A Sc atom occupying an In lattice site (site 1 of 3) in ordered In1.5Ga0.5O3 (R3, rhombohedral) (substituted fraction x = 1/12) was studied in DFT (PBEsol), where its lattice parameter along the a axis equals 5.382 Å, its lattice constant c equals 14.21 Å, its average distance from the dopant site to its 6 nearest neighbors equals 2.139 Å and its change in average atomic volume equals -0.507 %.

Within r2SCAN meta-GGA, a C atom occupying a N lattice site (next to 6 Ti) in ordered Zr0.5Ti1.5NbN3 (P4/mmm, tetragonal) (dopant: C, 16.7%) is found to have a lattice parameter along the a axis of 3.102 Å, a lattice constant c of 13.10 Å, an average distance from the dopant site to its 6 nearest neighbors of 2.161 Å and a change in average atomic volume of 0.822 %.

Within PBE+D3(BJ), a Ta atom occupying a W lattice site in NbWS2Se2 (P3m1, trigonal) (substituted fraction x = 1/4) is found to have a lattice parameter along the a axis of 3.309 Å, a lattice constant c of 12.27 Å, an average distance from the dopant site to its 6 nearest neighbors of 2.516 Å and a change in average atomic volume of 1.125 %.

A Pb atom occupying a Zr lattice site (site 2 of 3) in HfZr5N6 (P-1, triclinic) (substituted fraction x = 1/10) was studied in DFT (PBEsol), where its lattice parameter along the a axis equals 3.251 Å, its lattice parameter b equals 5.639 Å, its lattice constant c equals 8.586 Å, its average distance from the dopant site to its 6 nearest neighbors equals 2.460 Å and its change in average atomic volume equals 3.549 %.

ordered Hf0.75Ti0.25O2 (I-42m, tetragonal) was studied in DFT-LDA, where its lattice parameter along the a axis equals 4.949 Å, its lattice constant c equals 10.19 Å, its density ρ equals 9.470 g/cm^3, its average nearest-neighbor distance equals 1.961 Å and its average nearest-neighbor distance around Hf (CN = 4) equals 2.067 Å.

Within PBE+D3(BJ), a Sb atom occupying a Bi lattice site (site 2 of 3) in nevskite (BiSe) (P-3m1, trigonal) (dopant: Sb, 5.56%) is found to have a lattice parameter along the a axis of 4.207 Å, a lattice constant c of 22.73 Å, an average distance from the dopant site to its 6 nearest neighbors of 2.921 Å and a change in average atomic volume of -0.246 %.

Within DFT (PBEsol), SrTiO3 (P4/mmm, tetragonal) (-0.75% biaxial strain in the (001) plane) is found to have a lattice parameter along the a axis of 3.867 Å and a lattice constant c of 3.914 Å.

Within DFT (PBEsol), ordered Ge0.5Si0.5C (R3m, rhombohedral) is found to have a lattice parameter along the a axis of 3.155 Å, a lattice constant c of 16.18 Å, a density ρ of 4.454 g/cm^3, an average nearest-neighbor distance of 1.765 Å and a minimum distance between any two atoms of 1.578 Å.

An Al atom occupying a Ge lattice site in ordered Sn0.5Ge0.5Se2 (P-3m1, trigonal) (substituted fraction x = 1/4) was studied in PBE+D3(BJ), where its lattice parameter along the a axis equals 3.756 Å, its lattice constant c equals 11.40 Å, its average distance from the dopant site to its 6 nearest neighbors equals 2.586 Å and its change in average atomic volume equals -1.987 %.

Within DFT (PBE), LiHgP (R3m, rhombohedral) (+3% biaxial strain in the (111) plane) is found to have a lattice parameter along the a axis of 4.486 Å and a lattice constant c of 10.50 Å.

GeBi2Te4 (R-3m, rhombohedral) was studied in rev-vdW-DF2, where its lattice parameter along the a axis equals 4.363 Å and its lattice constant c equals 41.41 Å. In experiments on it, a = 4.322 Å (trigonal).

Within r2SCAN meta-GGA, In2AlAs3 (Pm) is found to have a lattice parameter along the a axis of 7.299 Å, a lattice parameter b of 4.213 Å, a lattice constant c of 10.32 Å, a density ρ of 5.038 g/cm^3, an average nearest-neighbor distance of 2.534 Å and a β (conventional cell) of 90.05 degrees.

Ga substituting for Si (site 2 of 2) in HfSiC2 (P3m1) (1 in 8) was studied in DFT (PBEsol), where its lattice parameter along the a axis equals 3.329 Å, its lattice constant c equals 10.89 Å and its change in average atomic volume equals 0.894 %.

ordered Ga0.2Al0.8As (I-4, tetragonal) was studied in DFT (PBEsol), where its lattice parameter along the a axis equals 8.978 Å, its lattice constant c equals 5.678 Å, its density ρ equals 4.008 g/cm^3, its average nearest-neighbor distance equals 2.458 Å and its average nearest-neighbor distance around As (CN = 4) equals 2.459 Å.

GeSiO4 (C2221) was studied in DFT (PBEsol), where its lattice parameter along the a axis equals 7.076 Å, its lattice parameter b equals 7.080 Å, its lattice constant c equals 7.014 Å, its density ρ equals 3.114 g/cm^3, its average nearest-neighbor distance equals 1.649 Å and its minimum distance between any two atoms equals 1.630 Å.

Hf substituting for Lu in LuInTa2O8 (P2) (1 in 4) was studied in r2SCAN meta-GGA, where its lattice parameter along the a axis equals 4.916 Å, its lattice parameter b equals 5.760 Å, its lattice constant c equals 5.192 Å, its average distance from the dopant site to its 6 nearest neighbors equals 2.106 Å and its change in average atomic volume equals -0.257 %.

YScInN3 (Imm2, orthorhombic) was studied in r2SCAN meta-GGA, where its lattice parameter along the a axis equals 3.327 Å, its lattice parameter b equals 4.727 Å, its lattice constant c equals 9.892 Å, its density ρ equals 6.205 g/cm^3, its average nearest-neighbor distance equals 2.303 Å and its minimum distance between any two atoms equals 2.275 Å.

Ga substituting for In in Au3In (Pmmn) (12.5% Ga) was studied in r2SCAN meta-GGA, where its lattice parameter along the a axis equals 4.680 Å, its lattice parameter b equals 6.054 Å, its lattice constant c equals 5.173 Å, its average distance from the dopant site to its 12 nearest neighbors equals 2.929 Å and its change in average atomic volume equals -0.609 %.

Pb substituting for Al in AlBSb2 (R3m) (1 in 7) was studied in DFT (PBEsol), where its lattice parameter along the a axis equals 4.012 Å, its lattice constant c equals 20.56 Å, its average distance from the dopant site to its 4 nearest neighbors equals 2.820 Å and its change in average atomic volume equals 1.850 %.

A two-dimensional crystal of InGa2Al3Te6 was studied in DFT (PBE), where its lattice parameter along the a axis equals 7.210 Å and its thickness between the outermost atoms equals 5.146 Å.

Within DFT (PBEsol), a Sn atom occupying an As lattice site in Ga2AlP2As (P3m1, trigonal) (substituted fraction x = 1/4) is found to have a lattice parameter along the a axis of 3.909 Å, a lattice constant c of 9.731 Å, an average distance from the dopant site to its 4 nearest neighbors of 2.576 Å and a change in average atomic volume of 2.069 %.

Within DFT (PBE), Tl6TeO6 (R-3, rhombohedral) is found to have a lattice parameter along the a axis of 9.723 Å, a lattice constant c of 11.20 Å, a density ρ of 7.873 g/cm^3, an average nearest-neighbor distance of 2.177 Å and a minimum distance between any two atoms of 1.976 Å.

Within r2SCAN meta-GGA, δ-TiH2 (Fm-3m, cubic) is found to have a lattice parameter along the a axis of 4.409 Å. In the lab, it shows a = 4.453 Å (powder, 295 K, X-ray diffraction).

SiO2 (P1, triclinic) was studied in r2SCAN meta-GGA, where its lattice parameter along the a axis equals 4.918 Å, its lattice parameter b equals 7.088 Å and its lattice constant c equals 7.094 Å.

Within DFT (PBE), Rb2PtCl3Br3 (R3m, rhombohedral) is found to have a lattice parameter along the a axis of 7.454 Å, a lattice constant c of 18.15 Å, a density ρ of 4.061 g/cm^3, an average nearest-neighbor distance of 2.705 Å and an average nearest-neighbor distance around Rb (CN = 12) of 3.726 Å.

Within rev-vdW-DF2, ordered MoS0.25Se0.25Te1.5 (Pm, monoclinic) is found to have a lattice parameter along the a axis of 5.987 Å, a lattice parameter b of 3.457 Å and a lattice constant c of 13.71 Å.

Within DFT (PBEsol), KHgAs (P63/mmc, hexagonal) is found to have a lattice parameter along the a axis of 4.524 Å and a lattice constant c of 9.947 Å. Experiment gives it a = 4.506, c = 9.976 Å (diffraction).

TiVC2 (R-3m, rhombohedral) was studied in DFT (PBE), where its lattice parameter along the a axis equals 2.995 Å, its lattice constant c equals 14.72 Å, its density ρ equals 5.349 g/cm^3, its average nearest-neighbor distance equals 2.108 Å and its minimum distance between any two atoms equals 2.095 Å.

A P atom occupying a C lattice site in zinc blende GeC (dopant: P, 12.5%) was studied in r2SCAN meta-GGA, where its lattice parameter along the a axis equals 4.685 Å, its average distance from the dopant site to its 4 nearest neighbors equals 2.252 Å and its change in average atomic volume equals 7.641 %.

Within r²SCAN+D3(BJ), TiMo2TaS8 (Pmm2, orthorhombic) is found to have a lattice parameter along the a axis of 3.239 Å, a lattice parameter b of 12.15 Å and a lattice constant c of 5.658 Å.

A Sn atom occupying an Al lattice site (next to 8 Rh) in IrRh4Al5 (P4/m, tetragonal) (substituted fraction x = 1/15) was studied in DFT (PBEsol), where its lattice parameter along the a axis equals 6.704 Å, its lattice constant c equals 2.989 Å, its average distance from the dopant site to its 8 nearest neighbors equals 2.637 Å and its change in average atomic volume equals 1.928 %.

Within DFT (PBE), a S atom occupying a C lattice site in LaB4C2 (Amm2, orthorhombic) (substituted fraction x = 1/8) is found to have a lattice parameter along the a axis of 3.935 Å, a lattice parameter b of 6.976 Å, a lattice constant c of 5.741 Å, an average distance from the dopant site to its 4 nearest neighbors of 2.583 Å and a change in average atomic volume of 13.41 %.